Simulation summary

orthorhombic HgSnSTe in Pmm2, on the lattice of PbHgSTe / HSE / theoretical bandgap energy: 0.00 eV
Sn4SiGe3 in P3m1, +3% biaxial strain in the (0001) plane, other dimensions held / PBE+rVV10L / theoretical bandgap energy: 0.00 eV
monoclinic TlNaSb$_2$Se$_4$ in C2/m, +2% uniaxial strain along [001], other dimensions held / HSE06@PBE / theoretical bandgap energy: 0.49 eV
hexagonal In$_2$SrSbP in P6$_3$mc, +1% uniaxial strain along [0001] / rev-vdW-DF2 (remark: doubtful: the gap is so narrow that the bands may be crossed or inverted) / theoretical bandgap energy: 0.12 eV
2H-carborundum, started as wurtzite / revTPSS / theoretical bandgap energy: 2.13 eV; vs observed: band gap = 3.2 eV (2H)
orthorhombic yttrium aluminum nitride Y$_3$AlN$_4$ in Cmmm, Cmmm order / PBE0@PBE / theoretical bandgap energy: 2.15 eV
trigonal InBN$_2$ in P3m1 / GGA-PBEsol / theoretical bandgap energy: 0.82 eV
Mg3Cd2O5 in Immm / HSE / theoretical bandgap energy: 2.68 eV
rhombohedral lutetium scandium aluminum oxide LuScAl$_2$O$_6$ in R3 / GGA-PBE / theoretical bandgap energy: 4.85 eV
monoclinic scandium pyrosilicate (Sc$_2$Si$_2$O$_7$) in P2$_1$/m, on the lattice of Y2Si2O7 / HSE / theoretical bandgap energy: 5.95 eV
Ga$_6$Te$_3$Se$_2$S, freestanding sheet, +1% biaxial strain in its plane / HSE06@PBE / theoretical bandgap energy: 2.11 eV
defect chalcopyrite cadmium gallium telluride in I$\bar{4}$, +1.5% uniaxial strain along [001] / HSE06@PBE / theoretical bandgap energy: 1.63 eV
ScInN2 in R-3m / GGA-PBEsol / theoretical bandgap energy: 1.84 eV
orthorhombic indium scandium nitride InSc$_2$N$_3$ in Immm, at 6 GPa / revPBE / theoretical bandgap energy: 1.21 eV
wurtzite-stannite AZTS / r²SCAN / theoretical bandgap energy: 0.82 eV
ScPb2TaO6 in Pmm2, -1% biaxial strain in the (001) plane / HSE / theoretical bandgap energy: 3.54 eV
rhombohedral TiSi$_4$C$_5$ in R3m / GGA-PBE / theoretical bandgap energy: 1.14 eV
trigonal tin zirconium selenide Sn$_4$ZrSe$_{10}$ in P$\bar{3}$m1 / HSE06@PBE / theoretical bandgap energy: 0.98 eV
rhombohedral ordered CdS$_{0.5}$Se$_{0.5}$ in R3m / LDA / theoretical bandgap energy: 0.44 eV
WMoS4 in R3m, +0.75% biaxial strain in the (0001) plane / r²SCAN / theoretical bandgap energy: 0.81 eV; vs observed: Mo0.5W0.5S2 (R3m): optical gap = 1.87 eV (nanostructure, 1 layer, 295 K, reflectance contrast)
trigonal Ge$_3$Ti$_5$C$_5$Sn$_3$ in P3m1 / LDA / theoretical bandgap energy: 0.00 eV
wolframite-type ferrous tungstate, no spin / GGA-PBEsol / theoretical bandgap energy: 0.00 eV
hexagonal ordered CaS$_{0.5}$Te$_{0.5}$ in P$\bar{6}$m2 / HSE06+D3(BJ) / theoretical bandgap energy: 3.18 eV
tetragonal zinc indium telluride (ZnIn$_2$Te$_4$) in I$\bar{4}$ / HSE06@PBE / theoretical bandgap energy: 1.44 eV; vs observed: band gap = 1.4 eV (roughly, a direct gap, at an unstated temperature, by optical absorption)